Computed values

GGA-PBEsol gives an Au-for-Si substitution (AuSi) in orthorhombic magnesium silicon nitride [Pna21, #33] (x_Au = 12.5%) a theoretical maximum bandgap in the neighbourhood of the Fermi energy of 2.231 eV and a theoretical energy separation between the highest filled and lowest empty states of 0.211 eV. Measurements on undoped MgSiN2 (Pna21) find a band gap of 5.6 eV (X-ray emission and absorption).
GGA-PBEsol predicts that orthorhombic Si15C [Cmm2, #35] has a theoretical maximum bandgap in the neighbourhood of the Fermi energy of 0.223 eV and a theoretical energy separation between the highest filled and lowest empty states of 0.223 eV.
HSE gives 3R-silver indium oxide a theoretical maximum bandgap in the neighbourhood of the Fermi energy of 1.631 eV and a theoretical energy separation between the highest filled and lowest empty states of 1.631 eV. In the lab, AgInO2 (R-3m) shows a band gap of 2.05 eV (3-layer polytype, powder, diffuse reflectance).
GGA-PBEsol predicts that a neutral Si self-interstitial (Si_i) in orthorhombic UBaSi2O8 [Cmcm, #63] (24-atom supercell) (remark: doubtful: the moment doesn't fit the electron count, so bands are partly filled on this k-mesh) has a theoretical maximum bandgap in the neighbourhood of the Fermi energy of 1.632 eV and a theoretical energy separation between the highest filled and lowest empty states of 0.000 eV.
LAK predicts that a neutral Al-on-P antisite (site 4 of 6) in AlB2P3 [P3m1] (36-atom cell) has a theoretical maximum bandgap in the neighbourhood of the Fermi energy of 0.259 eV and a theoretical energy separation between the highest filled and lowest empty states of 0.259 eV.
HISS gives triclinic MnCrIn2O6 [P1, #1] a theoretical maximum bandgap in the neighbourhood of the Fermi energy of 3.442 eV, a theoretical energy separation between the highest filled and lowest empty states of 3.442 eV and a maximum site-projected spin moment of 3.519 μ_B.
RS-DDH predicts that Ga substituting for B in AlB3N4 [P-43m] (1 in 12) has a theoretical maximum bandgap in the neighbourhood of the Fermi energy of 5.301 eV and a theoretical energy separation between the highest filled and lowest empty states of 5.301 eV.
mTASK gives an Au-for-Si substitution (AuSi) in tetragonal silicon(IV) sulfide [I-42d, #122] (1-in-8 replacement) a theoretical maximum bandgap in the neighbourhood of the Fermi energy of 3.116 eV and a theoretical energy separation between the highest filled and lowest empty states of 0.000 eV.
HSE06+D3(BJ) gives HBiSe2O6 [Cmc21] a theoretical maximum bandgap in the neighbourhood of the Fermi energy of 4.858 eV and a theoretical energy separation between the highest filled and lowest empty states of 4.858 eV.
HSE gives a neutral As vacancy (3-fold site) in CsMgInAs2 [C2/m] (30-atom cell) a theoretical maximum bandgap in the neighbourhood of the Fermi energy of 0.634 eV and a theoretical energy separation between the highest filled and lowest empty states of 0.000 eV.
HSE gives Mn substituting for Tc in LiCa2TcH6 [Fm-3m] (1 in 4) a theoretical maximum bandgap in the neighbourhood of the Fermi energy of 3.221 eV and a theoretical energy separation between the highest filled and lowest empty states of 3.221 eV.
HLE16 gives a W-for-Si substitution (WSi) in magnesium metasilicate ilmenite (1-in-8 replacement) a theoretical maximum bandgap in the neighbourhood of the Fermi energy of 2.590 eV and a theoretical energy separation between the highest filled and lowest empty states of 0.000 eV. When undoped MgSiO3 (enstatite, Pbca) is measured, the band gap is 8.8 eV (300 K, normal-incidence specular reflectance).
r2SCAN+D4 gives rhombohedral magnesium telluride (MgTe) [R-3m, #166] a theoretical maximum bandgap in the neighbourhood of the Fermi energy of 2.527 eV and a theoretical energy separation between the highest filled and lowest empty states of 2.527 eV. As measured, MgTe (zincblende, F-43m) has a band gap of 3.4 eV (direct, low temperature).
HISS gives a Si-for-I substitution (SiI) (site 2 of 4) in triclinic AuNaI4O12 [P1, #1] (1-in-8 replacement) a theoretical maximum bandgap in the neighbourhood of the Fermi energy of 2.250 eV, a theoretical energy separation between the highest filled and lowest empty states of 2.250 eV, a net magnetic moment of the simulation cell (spin only) of 1 μ_B and a maximum site-projected spin moment of 0.287 μ_B. Experiment gives undoped AuNaI4O12 (P1) a band gap of 2.6 eV.
HSE gives a Pd-for-Ca substitution (PdCa) in scheelite-type calcium molybdenum oxide [I41/a, #88] (1-in-4 replacement) a theoretical maximum bandgap in the neighbourhood of the Fermi energy of 3.068 eV, a theoretical energy separation between the highest filled and lowest empty states of 3.068 eV, a net magnetic moment of the simulation cell (spin only) of 2 μ_B and a maximum site-projected spin moment of 1.420 μ_B. When undoped CaMoO4 (I41/a) is measured, the band gap is 4.76 eV (single crystal, optical absorption edge).
HSE predicts that Ta substituting for V in NaVO2F2 [P21] (1 in 4) has a theoretical maximum bandgap in the neighbourhood of the Fermi energy of 4.069 eV and a theoretical energy separation between the highest filled and lowest empty states of 4.069 eV.